MoO3 (P4/nmm) by DFT-PBE -> volume per atom 14.7 Å³/atom; vs expt.: MoO3 (Pnma): volume = 12.69 Å³/atom (diffraction)
ordered Ga0.2Al0.8As (I-4) by DFT-PBEsol -> volume per atom 23.0 Å³/atom
BiAgCs2Br6 (P4/mmm) by DFT-PBEsol -> volume per atom 35.9 Å³/atom
Na3LiH8N4 (C2) by PET-OMAD-S (machine-learned potential) -> volume per atom 10.5 Å³/atom
Hf4Zr2C5N (Cm) by PET-OMat-S (machine-learned potential) -> volume per atom 12.6 Å³/atom
ordered Al0.5Ga0.5As (Cm) by PBEsol+D3 -> volume per atom 22.9 Å³/atom
Ga2AlLuO6 (Cm) by MACE-MPA-0+D3(BJ) (machine-learned potential) -> volume per atom 11.3 Å³/atom
CSi7 (R3m) by Tersoff (force field) -> volume per atom 17.3 Å³/atom
ordered In0.5Al0.5N (P3m1) by DFT (LDA) -> volume per atom 12.6 Å³/atom
Nb3Zr2CN4 (Immm) by DFT-PBE -> volume per atom 11.5 Å³/atom
ε-GaTe (P-6m2) by PBE+D3(BJ) -> volume per atom 29.9 Å³/atom; vs expt.: GaTe (C2/m): volume = 29.94 Å³/atom (diffraction)
Ga2ScAs3 (Cm) by DFT-PBE -> volume per atom 25.6 Å³/atom
GeSi2N4 (I-42d) by PET-MAD-S 1.6 (machine-learned potential) -> volume per atom 10.1 Å³/atom
ordered In0.5Ga0.5S (P63mc) by SevenNet-0+D3(BJ) (machine-learned potential) -> volume per atom 24.0 Å³/atom
L12 Cu3Al (Pm-3m) by PET-OMat-S (machine-learned potential) -> volume per atom 12.4 Å³/atom
TaYO4 (F222) by DFT-PBE -> volume per atom 15.0 Å³/atom; vs expt.: TaYO4 (P2/c): volume = 12.22 Å³/atom (diffraction)
Ba2H3NO6 (P-62m) by MACE-MPA-0 (machine-learned potential) -> volume per atom 13.8 Å³/atom; vs expt.: volume = 13.09 Å³/atom (150 K, diffraction)
MgZnSe2 (P3m1) by DFT-PBE -> volume per atom 25.3 Å³/atom
AlTiZr2Hf2N6 (C2) by SevenNet-0 (machine-learned potential) -> volume per atom 11.2 Å³/atom
Bi2TiZr2Mg (Immm) by PET-OMat-S (machine-learned potential) -> volume per atom 23.0 Å³/atom
Ta2HfGe4Si2 (P2) by DFT-PBEsol -> volume per atom 15.8 Å³/atom
ScThAs2 (P4/mmm) by DFT (r2SCAN) -> volume per atom 24.7 Å³/atom
chalcopyrite AgGaS2 (I-42d) by PET-OMat-S+D3(BJ) (machine-learned potential) -> volume per atom 21.2 Å³/atom; vs expt.: volume = 21.30 Å³/atom (diffraction)
orthorhombic TaLaO4 by DFT-PBE -> volume per atom 14.0 Å³/atom; vs expt.: volume = 13.63 Å³/atom (diffraction)